Computed values

Task: estimate the DFT (LDA) result for SiZrO4 [I-4m2, No. 119] (biaxially strained by -2.4% in the (001) plane).
Answer: calculated band gap 3.3 eV
When unstrained SiZrO4 (phase not stated) is measured, the band gap is 6.5 eV.

Q: What does revPBE+D3(BJ) give for Cs2Se [Pnma, No. 62]?
A: The calculated band gap is 2.0 eV.

Q: What does GLLB-SC give for NaMgBO3 [C2/c, No. 15] (uniaxial [100] strain of +0.5%)?
A: The calculated band gap is 7.2 eV.

Task: estimate the DFT-PBE result for HgSn2 [Fm-3m, No. 225].
Answer: calculated band gap 0.0 eV

Task: estimate the PBE+D3 result for C2GeSi [C2/m].
Answer: calculated band gap 0.0 eV

Task: estimate the HSE06@PBE result for In2GeSiO7 [Cm] (+1% uniaxial strain along [010]).
Answer: calculated band gap 4.2 eV

Task: estimate the PW91 result for NiPdSi [F-43m, No. 216].
Answer: calculated band gap 0.0 eV

Q: What does DFT (LDA) give for GaInN2 [Pmc2_1, No. 26] (Pm ordering, 67% unlike pairs)?
A: The calculated band gap is 0.6 eV.
When In0.5Ga0.5N (alloy, wurtzite, P63mc) is measured, the band gap is 1.75 eV (film, 295 K, optical absorption).

Task: estimate the DFT-PBEsol result for TiTaSiGe [Pmm2, No. 25] (uniaxial [010] strain of -2%).
Answer: calculated band gap 0.0 eV

Task: estimate the DFT-PBEsol result for AlOCl [Pmmn, No. 59].
Answer: calculated band gap 5.6 eV

Task: estimate the DFT-PBE result for Hf2Ti3O10 [R-3m].
Answer: calculated band gap 1.5 eV

Q: What does DFT-PBEsol give for CuNiSe2 [P3m1] (+2% biaxial strain in the (0001) plane, other dimensions held)?
A: The calculated band gap is 0.0 eV.

Q: What does r2SCAN+rVV10 give for YSc2In2N5 [Cm, No. 8] (biaxially strained by -1% in the (001) plane)?
A: The calculated band gap is 1.6 eV.

Task: estimate the RPBE result for BaAl2ZrO6 [R32].
Answer: calculated band gap 3.1 eV

Task: estimate the PBE0@PBE result for Rb2GeSe3 [C2/m, No. 12] (uniaxial [001] strain of -0.8%).
Answer: calculated band gap 3.1 eV

Task: estimate the HSE06@PBE result for CaHfMoO6 [P312, No. 149].
Answer: calculated band gap 4.5 eV

Task: estimate the HSE06@PBE result for ZnZrI6 [R3, No. 146] ([11-20]–[1-100] shear strain: +4.5%).
Answer: calculated band gap 2.4 eV

Task: estimate the DFT-PBEsol result for Ca2TiSnO6 [P4/mmm].
Answer: calculated band gap 1.8 eV

Task: estimate the HSE06+D3(BJ) result for Ga2PSb [P3m1, No. 156] (at the lattice parameters of Ga2AsSb).
Answer: calculated band gap 0.0 eV

Task: estimate the HSE06@PBE result for TaNbO5 [Pm, No. 6] (at p = 12 GPa).
Answer: calculated band gap 4.6 eV

Q: What does DFT-r2SCAN give for Ni6Ge2Si [P-6, No. 174]?
A: The calculated band gap is 0.0 eV.

Task: estimate the WC result for PbSiO3 [Pm-3m, No. 221] (biaxially strained by -0.8% in the (111) plane).
Answer: calculated band gap 1.4 eV

Task: estimate the DFT-HSE06 result for RuFeTe4 [P2/m, No. 10] (uniaxial [010] strain of +1%).
Answer: calculated band gap 1.1 eV

Task: estimate the HSE03 result for OsSe2 [Pnnm, No. 58].
Answer: calculated band gap 0.8 eV